First-principles data

1. P1 Pd1 Y1 in F-43m: HSE06 calculated band gap 1.0 eV
2. Bi1 O3 Y1 in R-3: HSE06+D3(BJ) calculated band gap 3.9 eV [lab value: Bi1 O3 Y1 (defective fluorite-type cubic, Fm-3m): smallest direct gap 3.6 eV (film, spectroscopic ellipsometry and optical transmission)]